{"compound": "InNbO4", "space_group": "P2/c", "system": "(001) surface, 7.8 Å film", "method": "HSE06@PBE", "calculated band gap [eV]": 4.28}
{"compound": "Mg3SSe2", "space_group": "#44", "method": "GGA-PBEsol", "lattice constant a [Å]": 4.129, "lattice constant b [Å]": 12.40, "lattice constant c [Å]": 5.833}
{"compound": "ZrSiC2", "space_group": "#160", "system": "biaxially strained by +3.6% in the ordered crystal's own (0001) plane", "method": "HSE06", "calculated widest gap near the Fermi level [eV]": 1.965, "calculated gap between filled and empty levels [eV]": 1.965}
{"compound": "W2Nb5TiC4", "space_group": "#6", "method": "r²SCAN", "remark": "doubtful: it includes the strain energy of another functional's geometry", "formation energy [eV/atom]": -0.54}
{"compound": "sillimanite (Al2SiO5)", "method": "HSE06@PBE", "calculated widest gap near the Fermi level [eV]": 7.084, "calculated gap between filled and empty levels [eV]": 7.084, "measured": "band gap 9.1 eV (single crystal, XPS valence edge plus core-level electron energy loss onset)"}
{"compound": "AlInO3", "space_group": "#148", "system": "Cl substituting for O (Cl_O), site fraction 1/24", "method": "r²SCAN", "lattice constant a [Å]": 5.171, "lattice constant c [Å]": 14.32, "mean distance from the doped site to its 3 nearest neighbours [Å]": 2.346, "change in volume per atom [%]": 4.229}
{"compound": "(10-11) SnLi2N2 surface", "space_group": "#164", "system": "10.0 Å thick film", "method": "HSE06@PBE", "ionization energy [eV]": 3.95}
{"compound": "BiSbTe3", "space_group": "R3m", "method": "PBE+D3(BJ)", "volume [Å³/atom]": 32.3}
{"compound": "Ga3AlAg4Se4Te4", "space_group": "#5", "method": "LDA", "remark": "doubtful: it includes the strain energy of another functional's geometry", "formation energy [eV/atom]": -0.32}
{"compound": "BiSb3S3Te3", "system": "Sn substituting for Sb (site 2 of 3) in a sheet, 1 in 6", "method": "LDA", "remark": "doubtful", "net spin moment of the cell [μB]": 0.000, "largest spin moment on one atom [μB]": 0.000}
{"compound": "ordered Ta0.5Nb0.5Al3", "space_group": "#12", "system": "neutral antisite Nb on the Al sublattice (Nb_Al) (next to 8 Al, 1 Nb and 3 Ta), 24-site supercell", "method": "GGA-PBE", "density of states within about 0.4 eV of the Fermi level [states/eV per atom]": 0.328}
{"compound": "Bi4Sb2Te9", "space_group": "#12", "system": "sheet, 1-layer-thick film", "method": "PBE+D3(BJ)", "ionization energy [eV]": 5.13}
{"compound": "Al3Ru2", "space_group": "#139", "method": "optB86b-vdW", "density of states within about 0.2 eV of the Fermi level [states/eV per atom]": 0.267}
{"compound": "D03-ordered CoFe3", "method": "EAM (force field)", "volume [Å³/atom]": 11.6}
{"compound": "SnMg14Sb", "space_group": "#38", "system": "neutral antisite Sb on the Mg sublattice (Sb_Mg) (site 4 of 7), 32-site supercell", "method": "GGA-PBEsol", "remark": "doubtful", "density of states within about 0.4 eV of the Fermi level [states/eV per atom]": 0.410}
{"compound": "V2Nb2Ta2ZrHfC8", "space_group": "#160", "method": "GGA-PBEsol", "density of states within about 0.4 eV of the Fermi level [states/eV per atom]": 0.372}
{"compound": "CsCl-type RuSi", "method": "GGA-PBE", "density of states within about 0.4 eV of the Fermi level [states/eV per atom]": 0.144}
{"compound": "MoN", "space_group": "#194", "system": "Ti substituting for Mo (Ti_Mo) (site 1 of 2), site fraction 1/16", "method": "GGA-PBEsol", "substitution energy [eV]": -3.15}
{"compound": "(100) Bi3AlGa2 surface", "space_group": "#119", "system": "4.5 Å thick film", "method": "MACE-MPA-0 (machine-learned potential)", "surface energy [J/m2]": 0.30}
{"compound": "ordered In0.5Ga0.5S", "space_group": "#160", "method": "PET-OMat-S+D3(BJ) (machine-learned potential)", "shear modulus (Hill average) [GPa]": 18.73, "Young's modulus (Hill average) [GPa]": 46.85, "elastic constant C11 [GPa]": 87.93, "elastic constant C12 [GPa]": 23.82, "elastic constant C13 [GPa]": 10.58, "elastic constant C33 [GPa]": 40.61}
{"compound": "alpha-quartz SiO2", "space_group": "#154", "method": "r²SCAN+rVV10", "calculated smallest direct gap [eV]": 6.418, "measured": "SiO2 (P42/mnm): optical gap 8.75 eV (single crystal, 290 K, optical absorption threshold)"}
{"compound": "(110) ordered RbBr0.5I0.5 surface", "space_group": "#123", "system": "17.7 Å thick film", "method": "WC", "remark": "doubtful: it includes the strain energy of another functional's geometry", "surface energy [J/m2]": 0.07}
{"compound": "WTaTe4", "space_group": "#8", "system": "sheet, 1-layer-thick film", "method": "PBE+D3(BJ)", "formation energy [eV/atom]": -0.05}
{"compound": "(001) Zn2MgO3 surface", "space_group": "#71", "system": "9.0 Å thick film", "method": "rigid-ion Morse (force field)", "surface energy [J/m2]": 1.98}